Calculated properties

According to PBEsol, for the best-conducting or the mean polarisation, trigonal SrY₅P₂S₄ (P3̄m1) (wavelength: 633, thickness: 10) has an energy of the lowest plasmon for the best-conducting or the mean polarisation of 1.75 eV.

At the DFT (r2SCAN) level, hexagonal FeAl₃N₄ (P6₃mc) (temperature: 300) (remark: without scattering by spins) shows a lattice thermal conductivity in its best direction at 300 K by the Boltzmann equation in r2SCAN of 121.09 W/(m K), a mean lattice thermal conductivity with one isotope of each element at 300 K by the Boltzmann equation in r2SCAN of 120.07 W/(m K), a lattice thermal conductivity along a at 300 K by the Boltzmann equation in r2SCAN of 117.01 W/(m K), a lattice thermal conductivity along b at 300 K by the Boltzmann equation in r2SCAN of 117.01 W/(m K) and a lattice thermal conductivity along c at 300 K by the Boltzmann equation in r2SCAN of 121.09 W/(m K).

According to hybrid DFT (HSE06), rhombohedral CdGe₂I₆ (R3̄) has a calculated least direct gap of 3.15 eV.

At the DFT (r2SCAN) level, tetragonal Lu₅Zr₃Co₁₆ (P4̄m2) shows a share of the positive part of the expansion at 300 K that modes with a negative Grüneisen parameter cancel, by r2SCAN of 0.00 % and a mean linear thermal expansion at 300 K in the full quasi-harmonic approximation by r2SCAN of 11.6 10⁻⁶/K.

According to DFT (r2SCAN), the orthorhombic CaLaAgSeS₂(2 0 1) surface (Pnma) has a surface energy of 0.74 J/m².

At the r2SCAN+rVV10 level, tetragonal LiAl₃Sb₂Te₂ (P4̄m2) shows a bulk modulus of 42 GPa.

According to DFT (r2SCAN), CoAlO3 (R-3) has a shear modulus of 158 GPa and a Young's modulus of 396 GPa.

At the r2SCAN+rVV10 level, rhombohedral Si₂S₃ (R3̄) shows a shear modulus of 15 GPa and a Young's modulus of 38 GPa.

According to DFT (r2SCAN), orthorhombic copper dichloride (Pnnm) has a largest atomic moment of 0.57 μB, a magnetisation of 0.00 T and a lead of parallel spins over the best other order of -5 meV per magnetic atom. Experiment gives CuCl2 (monoclinic layered, C2/m) an ordered moment of 0.5 μB (for Cu, 2 K, neutron powder diffraction).

According to G0W0 from r2SCAN, tetragonal ordered Hf₀.₅Ti₀.₅O₂ (I4̄m2) (gap: G0W0) has a calculated least direct gap by G0W0, before the exciton of 4.33 eV.

At the a learned potential, harmonic, on a structure that the potential relaxed and DFT didn't level, hexagonal trifluoramine (P6₃mc) shows a lowest optical phonon at Γ (negative if imaginary) by a learned potential of 7 cm⁻¹, a highest phonon at Γ without the LO shift by a learned potential of 1053 cm⁻¹, a lowest phonon among the waves that double the cell (negative if imaginary) by a learned potential of 20 cm⁻¹, a most imaginary phonon (negative, or 0 if there is none) by a learned potential of 0 cm⁻¹, a top of the phonon spectrum by a learned potential of 1054 cm⁻¹ and a mean phonon frequency by a learned potential of 405 cm⁻¹.

At the hybrid DFT (HSE06) level, rhombohedral Sc₃InS₆ (R3) shows a calculated least direct gap of 2.85 eV, a density of 3.43 g/cm³ and an energy above competing phases of 49 meV/atom.

At the r2SCAN+rVV10 level, kyawthuite (bismuth antimonate) (C2/c) shows a net magnetic moment of 0.00 μB per atom.

According to r2SCAN, of the electrons alone, at long wavelengths, Ba2Zn5O7 (Pmn21) has a birefringence of 0.027 and a refractive index of 2.051.

At the G0W0 from r2SCAN level, rhombohedral (As₂)(S₆)₂(As₄O₆)₂ (R3̄m) shows a calculated excess of the least direct gap over the band gap by G0W0, before the exciton of 0.00 eV.

According to r2SCAN+rVV10, tetragonal Mg₃GaAlTe₄ (I4̄m2) has a calculated Kane energy of the transition across the least direct gap of 0.11 eV.